- Mg<sub>2</sub>ZnCl<sub>6</sub> in C2/m, freestanding sheet, 1 layer: r2SCAN+D3(BJ) electron affinity 2.64 eV
- ScAlO<sub>3</sub> perovskite in Pnma, (001) facet, 9.9 Å film: DFT (LDA) electron affinity 3.15 eV
- HfTiO4 in I-4m2, (100) surface, 3.9 Å film: HSEsol electron affinity 3.03 eV
- B4 MgO, (11-20) facet, 5.0 Å film: DFT-PBEsol electron affinity 2.63 eV [measured: MgO (rocksalt, Fm-3m): electron affinity = 0.85 eV (300 K)]
- zincblende BP, (110) facet, 11.3 Å film: DFT-PBEsol electron affinity 5.40 eV
- tetragonal SrHfO<sub>3</sub> in I4/mcm, (100) facet, 11.4 Å film: DFT-PBE electron affinity 2.13 eV
- W<sub>2</sub>Te<sub>3</sub>S in Cm, freestanding sheet, 2 layers: r2SCAN+rVV10 (remark: doubtful) electron affinity 3.82 eV
- orthorhombic MgGeN<sub>2</sub> in Pna2<sub>1</sub>, (010) facet, 13.3 Å film: PBE0@PBE electron affinity 2.55 eV
- Sb<sub>4</sub>S<sub>3</sub>Te<sub>3</sub> in Cm, freestanding sheet, 1 layer: HSE06@PBE (remark: doubtful) electron affinity 3.94 eV
- In6SSe4Te in Cm, 2D slab, 1 layer thick: PBE+D3(BJ) (remark: doubtful) electron affinity 4.23 eV
- SiGe in Pmma, (001) facet, 16.6 Å film, hydrogen-capped: DFT-PBEsol electron affinity 3.86 eV
- SnBiSbTe<sub>4</sub> in R3m, freestanding sheet, 1 layer: WC (remark: doubtful) electron affinity 4.30 eV
- Zn<sub>2</sub>STe in P3m1, (11-20) facet, 8.1 Å film: revPBE electron affinity 3.33 eV
- monoclinic InSe, freestanding sheet, 1 layer: LAK electron affinity 3.54 eV [measured: InSe (layered, R3m): electron affinity = 4.45 eV (few layers)]
- InGa<sub>2</sub>As<sub>3</sub> in I-4m2, (100) facet, 6.2 Å film: DFT-PBE electron affinity 4.57 eV
- beta-Cu<sub>2</sub>HgI<sub>4</sub>, (101) facet, 5.4 Å film: DFT (LDA) electron affinity 3.54 eV
- wurtzite GaP in P63mc, (10-10) surface, 6.7 Å film: WC electron affinity 3.86 eV [measured: GaP (cubic, F-43m): electron affinity = 4 eV]
- GeSi<sub>3</sub> in P2<sub>1</sub>/m, (010) facet, 3.9 Å film, hydrogen-capped: RPBE electron affinity 2.63 eV
- HfSn<sub>3</sub>Se<sub>2</sub>S<sub>6</sub>, freestanding sheet: DFT-PBEsol electron affinity 5.85 eV
- CdS, (110) film, about 15 Å thick: DFT-PBE electron affinity 4.56 eV
- InGa<sub>2</sub>AlSb<sub>4</sub> in R3m, (11-20) facet, 4.4 Å film: DFT-PBE electron affinity 3.70 eV
- KNaI2 in R-3m, (11-20) surface, 7.1 Å film: DFT-PBEsol electron affinity 2.04 eV
- CaH2O2 in P-3m1, sheet, 3 layers: optB86b-vdW electron affinity 1.54 eV
- scheelite-type CaSeO<sub>4</sub>, (001) facet, 11.6 Å film: DFT-PBEsol electron affinity 4.12 eV
- Bi<sub>2</sub>O<sub>2</sub>S in I4/mmm, (101) facet, 10.9 Å film: PBE+D3(BJ) electron affinity 3.01 eV
- BN in P-6m2, freestanding sheet, 2 layers: PBE0@PBE (remark: doubtful) electron affinity 0.66 eV [measured: BN (cubic, F-43m): electron affinity = -0.3 eV]
- GeSb<sub>2</sub>S<sub>2</sub>Te<sub>2</sub> in R3m, freestanding sheet, 1 layer: hybrid DFT (HSE06) electron affinity 4.91 eV
- Sc<sub>3</sub>In<sub>2</sub>N<sub>5</sub> in I4/mmm, (110) facet, 9.1 Å film: DFT-PBEsol electron affinity 3.41 eV
- chalcopyrite-type CuInTe<sub>2</sub>, (110) facet, 6.5 Å film: DFT-PBE electron affinity 4.51 eV
- HfSSe, neutral Hf vacancy (V<sub>Hf</sub>) (next to 1 S and 5 Se) in a sheet, 27-atom cell: DFT (LDA) (remark: doubtful) electron affinity 5.10 eV
- Al<sub>3</sub>InN<sub>4</sub> in Cm, (010) facet, 6.4 Å film: vdW-DF-cx electron affinity 3.74 eV
- HfS2, sheet: hybrid DFT (HSE06) electron affinity 4.87 eV